* F7KSc2 (space group Cmmm, No. 65): HSE06 calculated direct band gap 8.39 eV, calculated band gap including spin-orbit coupling 8.34 eV
* B5CaNa3O10 (space group P-1, No. 2): HSE06 calculated direct band gap 6.35 eV, calculated band gap including spin-orbit coupling 6.24 eV
* C16H13FO2S (space group P-1, No. 2): HSE06 calculated direct band gap 3.54 eV, calculated band gap including spin-orbit coupling 3.51 eV
* BrMnO2Sr (space group Cmcm, No. 63): HSE06 calculated direct band gap 4.90 eV
* AmNa5O6 (space group C2/m, No. 12): HSE06 calculated direct band gap 3.76 eV, calculated band gap including spin-orbit coupling 3.16 eV, calculated Eg^dir (with SOC) 3.21 eV
* FeV(PO4)2F2 (space group P-1): HSE06 calculated direct band gap 2.58 eV
* RbK3H4 (space group Pm-3m): HSE06 calculated direct band gap 4.14 eV, calculated band gap including spin-orbit coupling 4.13 eV
* CaCs2O7U2 (space group I4/mmm, No. 139): HSE06 calculated direct band gap 3.77 eV
* AlAsBr6 (space group C2/m, No. 12): HSE06 calculated direct band gap 3.42 eV, calculated band gap including spin-orbit coupling 3.36 eV
* O3RaTi (space group Pm-3m, No. 221): HSE06 calculated direct band gap 3.03 eV, calculated band gap including spin-orbit coupling 2.79 eV, calculated Eg^dir (with SOC) 2.79 eV
* C13H10ClN3O3 (space group P-1, No. 2): HSE06 calculated direct band gap 3.84 eV, calculated band gap including spin-orbit coupling 3.74 eV
* IKO3 (space group R3c, No. 161): GW (G0W0@r2SCAN) calculated direct band gap 5.28 eV, quasiparticle renormalization factor Z at the VBM 0.78, quasiparticle weight at the conduction band minimum 0.82, calculated band gap including spin-orbit coupling 5.06 eV, calculated Eg^dir (with SOC) 5.06 eV; vs expt.: IKO3 (P1): optical gap 4.02 eV (single crystal, 298 K, optical absorption edge)
* Ni(AsF6)2 (space group P-1): r2SCAN+U+rVV10 calculated direct band gap 5.13 eV
* F6KTl3 (space group I4/m, No. 87): r2SCAN calculated direct band gap 3.68 eV, calculated band gap including spin-orbit coupling 3.61 eV
* ordered AlSb0.5P0.5 (space group I-42d, No. 122): HSE06 calculated direct band gap 1.79 eV, calculated band gap including spin-orbit coupling 1.70 eV, calculated Eg^dir (with SOC) 1.70 eV
* CrN2Ra (space group Cmce, No. 64): HSE06 calculated direct band gap 0.59 eV
* FPrSe (space group P4/nmm, No. 129): HSE06 (remark: 4f levels left out) calculated direct band gap 1.76 eV
* KInCl3 (space group P-3): HSE06 calculated direct band gap 4.03 eV, calculated band gap including spin-orbit coupling 3.95 eV
* BiCNa2O7P (space group P2_1/m, No. 11): HSE06 calculated direct band gap 5.22 eV, calculated band gap including spin-orbit coupling 4.39 eV, calculated Eg^dir (with SOC) 4.44 eV
* kovdorskite (Mg2(PO4)(OH)·3H2O): r2SCAN calculated direct band gap 5.87 eV
* B1 CdO: HSE06 calculated direct band gap 2.27 eV, calculated band gap including spin-orbit coupling 0.88 eV; vs expt.: smallest direct gap 2.35 eV (rocksalt, direct optical gap), band gap 0.84 eV (100 K, thermoreflectance)
* Heusler Ru2SiTi: HSE06 calculated direct band gap 1.25 eV, calculated band gap including spin-orbit coupling 0.70 eV; vs expt.: band gap 0.24 eV (polycrystal)
* As2HgNa4 (space group R-3m, No. 166): HSE06 calculated direct band gap 1.40 eV, calculated band gap including spin-orbit coupling 1.13 eV, calculated Eg^dir (with SOC) 1.32 eV
* Li3NaO12Pa4 (space group Im-3, No. 204): HSE06 calculated direct band gap 5.03 eV, calculated band gap including spin-orbit coupling 4.52 eV, calculated Eg^dir (with SOC) 4.58 eV